Calculated properties

At the DFT-PBEsol level, TiMo (space group Pm-3m, No. 221) shows a V/N of 15.3 Å^3/atom.

At the DFT-PBE level, Fe₃Co₂Mn (space group P4/mmm, No. 123) shows a V/N of 11.4 Å^3/atom.

At the DFT-PBEsol level, SnGe5N8 (space group R-3m) shows a V/N of 10.5 Å^3/atom.

According to MACE-MPA-0 (machine-learned potential), anti-K2NiF4-type Ba₄Sb₂O (uniaxial strain ε = -1.5% along [110]) has a V/N of 36.9 Å^3/atom. As measured, unstrained Ba4Sb2O (I4/mmm) has a volume of 33.55 Å³/atom (diffraction).